According to RPBE+D3, Ga$_3$PAs$_2$ (No. 44) has a computed band gap of 0.76 eV. According to HSE, the (110) surface of tetragonal LaVO4 (I41/amd) (7.9 Å film) has a computed band gap of 4.37 eV. Experiment gives bulk LaVO4 (monoclinic monazite, P21/c) a band gap of 3.5 eV (powder).